Simulation summary

r2SCAN+rVV10 predicts that TiO(OH)2·H2O (No. 8) has a net moment of 0.00 μB/atom.
r2SCAN+U gives Cs2CeGaI6 (Fm-3m) (remark: the magnetic order is undecided) a net moment of 0.10 μB/atom.
r2SCAN+rVV10 gives Cs2I4Sr (No. 139) a net moment of 0.00 μB/atom.
GGA-PBE predicts that Ag2Cs2Te4Ti (No. 134) has a net moment of 0.00 μB/atom.
r2SCAN+rVV10 predicts that As2H2KO8Sc (No. 15) has a net moment of 0.00 μB/atom.
r2SCAN meta-GGA gives Hg2Sr (No. 74) a net moment of 0.00 μB/atom.
GGA-PBE gives Ca2H5Ir (No. 129) a net moment of 0.00 μB/atom.
r2SCAN meta-GGA predicts that EuPt2 (No. 194) has a net moment of 2.31 μB/atom. When EuPt2 (Fd-3m) is measured, the net moment is 2.33 μB/atom (by magnetisation measurements, on a single crystal).
GGA-PBE predicts that tetragonal CuZr2 has a net moment of 0.00 μB/atom.
r2SCAN+rVV10 gives AsMn2RbS (No. 62) a net moment of 0.00 μB/atom.
r2SCAN meta-GGA predicts that Cs3SnF5 (Amm2) has a net moment of 0.00 μB/atom.
r2SCAN+rVV10 predicts that Sb2O2S (Cc) has a net moment of 0.00 μB/atom.
r2SCAN meta-GGA gives BiCa2O4 (No. 55) a net moment of 0.00 μB/atom.
GGA-PBE gives Ta2WOs5B2 (P4/mbm) a net moment of 0.00 μB/atom.
r2SCAN meta-GGA gives HgPbRa (No. 186) a net moment of 0.00 μB/atom.
r2SCAN meta-GGA predicts that AsCuSeSi (No. 31) has a net moment of 0.00 μB/atom.
r2SCAN meta-GGA gives BeMn2Si3 (No. 109) a net moment of 0.00 μB/atom.
r2SCAN meta-GGA gives CuFe2O4 (No. 8) a net moment of 0.14 μB/atom. Experiment gives CuFe2O4 (inverse spinel, Fd-3m) a saturation moment per atom of 0.186 μB.
r2SCAN meta-GGA gives Mn3Os (P4/mmm) a net moment of 0.96 μB/atom.
HSE06 hybrid DFT gives RbBaAlF6 (P3m1) a net moment of 0.00 μB/atom.
r2SCAN meta-GGA predicts that Co4Cu3NaO12 (No. 204) has a net moment of 0.10 μB/atom.
r2SCAN+rVV10 gives GeNa2P2S6 (No. 149) a net moment of 0.00 μB/atom.
GGA-PBE predicts that Al2BLaRu2 (No. 123) has a net moment of 0.00 μB/atom.
r2SCAN meta-GGA gives Cu2Rh (No. 164) a net moment of 0.00 μB/atom.
PBE0 gives O7Rb2SrTa2 (No. 139) a net moment of 0.00 μB/atom.
r2SCAN meta-GGA predicts that K5AuAs2 (P63/mmc) has a net moment of 0.00 μB/atom.
r2SCAN+rVV10 predicts that I2K4MnO3 (No. 11) has a net moment of 0.00 μB/atom.
r2SCAN meta-GGA gives ordered W0.25Mo0.75O3 (No. 8) a net moment of 0.00 μB/atom.
GGA-PBE predicts that HfSSe (No. 160) has a net moment of 0.00 μB/atom.
r2SCAN+rVV10 predicts that AgCoP2Se6 (No. 163) has a net moment of 0.00 μB/atom.
r2SCAN+rVV10 predicts that Nb4O5Cl8 (P2) has a net moment of 0.00 μB/atom.
r2SCANh predicts that Be2O3Zn (No. 63) has a net moment of 0.00 μB/atom.